Rb8I3Cl4 (#12)
functional: r2SCAN+rVV10
calculated VBM–CBM gap: 0.43 eV

Na5Ce3Se8 (R-3m)
functional: DFT-HSE06
calculated VBM–CBM gap: 1.41 eV

CrGeOS (#1)
functional: DFT-HSE06
calculated VBM–CBM gap: 1.50 eV

RbCuZrSe3 (Cmcm), on the r2SCAN+rVV10 structure
functional: G₀W₀@HSE06
calculated VBM–CBM gap: 1.33 eV
experiment: band gap = 0.95 eV (diffuse reflectance)

chalcopyrite CuInS2 (I-42d)
functional: MS2
calculated VBM–CBM gap: 0.19 eV
experiment: band gap = 1.5 eV (tetragonal, direct)

RbBa2CeBr8 (#10)
functional: DFT-HSE06
calculated VBM–CBM gap: 4.84 eV

Rb3Ag2NiF9 (#164)
functional: DFT-HSE06
calculated VBM–CBM gap: 0.31 eV

MgCd2ZnO4 (#74)
functional: GW (G₀W₀@r2SCAN)
calculated VBM–CBM gap: 2.33 eV

Cu2MgO4 (I41/a)
functional: GW (G₀W₀@r2SCAN)
calculated VBM–CBM gap: 1.60 eV

Ba2BiF8 (#44)
functional: DFT-HSE06
calculated VBM–CBM gap: 1.47 eV

Ba2Cu3VS6 (#15)
functional: GW (G₀W₀@r2SCAN)
calculated VBM–CBM gap: 1.42 eV

Li3CdF6 (#146)
functional: DFT-HSE06
calculated VBM–CBM gap: 0.33 eV